First-principles data

CuPtSrZn (space group No. 160) by PBEsol (remark: without LO-TO splitting) -> highest zone-center phonon frequency 227 cm-1
Br2S2Zr (space group No. 12), +2% isotropic strain within the (001) plane by HSE06+D3 (remark: without LO-TO splitting) -> highest zone-center phonon frequency 575 cm-1
CuAu-ordered GaAlN2 (space group P-4m2), at 12 GPa by PBEsol (remark: without LO-TO splitting) -> highest zone-center phonon frequency 734 cm-1
Al3BSb4 (space group No. 160), at a pressure of 0.5 GPa by PBEsol (remark: without LO-TO splitting) -> highest zone-center phonon frequency 547 cm-1
BiInS3 (space group No. 11) by PBEsol (remark: without LO-TO splitting) -> highest zone-center phonon frequency 297 cm-1
Nb2Ti (space group No. 63) by PBEsol (remark: without LO-TO splitting) -> highest zone-center phonon frequency 217 cm-1
BaSe2Te (space group No. 9) by PET-MAD-S 1.6+D3(BJ) (machine-learned potential) (remark: doubtful: it relaxed to a cell whose proportions differ from the given one's by over 8%; without LO-TO splitting) -> highest zone-center phonon frequency 217 cm-1
Au8Sn (space group I4/mmm), on the lattice of Pt8Sn by PBEsol (remark: without LO-TO splitting) -> highest zone-center phonon frequency 185 cm-1
Ta3CrRu4 (space group Im-3m), on the lattice of V3CrRu4 by PET-OMat-S (machine-learned potential) (remark: without LO-TO splitting) -> highest zone-center phonon frequency 299 cm-1
zinc metavanadate (space group No. 38), +2% isotropic strain within the (001) plane by PBEsol (remark: without LO-TO splitting) -> highest zone-center phonon frequency 1064 cm-1; vs lab value: unstrained ZnV2O6 (C2/m): highest zone-centre phonon = 914 cm⁻¹ (powder, Raman)
LuSnSbO6 (space group P312) by SevenNet-0 (machine-learned potential) (remark: without LO-TO splitting) -> highest zone-center phonon frequency 627 cm-1
GdRbO2 (space group R-3m) by r2SCAN (remark: without LO-TO splitting) -> highest zone-center phonon frequency 495 cm-1
TlCoCl3 (space group P63/mmc), -0.8% biaxial strain in the (10-10) plane by PBEsol (remark: without LO-TO splitting) -> highest zone-center phonon frequency 276 cm-1
Ni2SnZr2 (space group No. 65), under biaxial strain of +1.5% in the (010) plane, other dimensions fixed by SevenNet-l3i5 (machine-learned potential) (remark: without LO-TO splitting) -> highest zone-center phonon frequency 222 cm-1
VReS3Te (space group P3m1), on the lattice of MoReS3Te by rVV10 (remark: without LO-TO splitting) -> highest zone-center phonon frequency 400 cm-1
AuY (space group No. 63) by HSE06 (remark: without LO-TO splitting) -> highest zone-center phonon frequency 153 cm-1
Ba2O9V3 (space group No. 4), ε_[001] = +0.75%, uniaxial by r2SCAN (remark: without LO-TO splitting) -> highest zone-center phonon frequency 946 cm-1
AlNi2W (space group No. 194) by SevenNet-0 (machine-learned potential) (remark: without LO-TO splitting) -> highest zone-center phonon frequency 384 cm-1
AuInPd2 (space group No. 123) by PBEsol (remark: without LO-TO splitting) -> highest zone-center phonon frequency 172 cm-1
Br6CdRhTl (space group No. 149) by PBEsol (remark: without LO-TO splitting) -> highest zone-center phonon frequency 250 cm-1
CaClNSr (space group No. 186) by r2SCAN+D4 (remark: without LO-TO splitting) -> highest zone-center phonon frequency 493 cm-1
Ni5Pt (space group No. 187), +0.75% isotropic strain within the (0001) plane by PBEsol (remark: without LO-TO splitting) -> highest zone-center phonon frequency 294 cm-1
ordered Zn0.25Hg0.75S (space group No. 160) by BEEF-vdW (remark: without LO-TO splitting) -> highest zone-center phonon frequency 297 cm-1
Ir2Mg4Sc3Y (space group No. 38), -1.5% isotropic strain within the (010) plane by PBEsol (remark: without LO-TO splitting) -> highest zone-center phonon frequency 265 cm-1
AgInMg (space group No. 216) by optPBE-vdW (remark: without LO-TO splitting) -> highest zone-center phonon frequency 179 cm-1
BaZnO2 (space group Cmcm), +2% biaxial strain in the (010) plane by r2SCAN (remark: without LO-TO splitting) -> highest zone-center phonon frequency 625 cm-1
FePdPtTa (space group No. 119) by r2SCAN (remark: without LO-TO splitting) -> highest zone-center phonon frequency 187 cm-1
BGa2InN3P (space group No. 8) by r2SCAN (remark: without LO-TO splitting) -> highest zone-center phonon frequency 1001 cm-1
CLu4S2 (space group No. 65) by SevenNet-l3i5 (machine-learned potential) (remark: without LO-TO splitting) -> highest zone-center phonon frequency 402 cm-1
LaYMn2Co2As4 (space group C222), on the lattice of LaYMn2Co2P4 by PBEsol (remark: without LO-TO splitting) -> highest zone-center phonon frequency 393 cm-1
Ba2OS3Ti (space group No. 71) by PBEsol+U (remark: without LO-TO splitting) -> highest zone-center phonon frequency 330 cm-1
CsRbHCl (space group R3m), +0.8% biaxial strain in the (0001) plane by LC-ωPBE (remark: without LO-TO splitting) -> highest zone-center phonon frequency 550 cm-1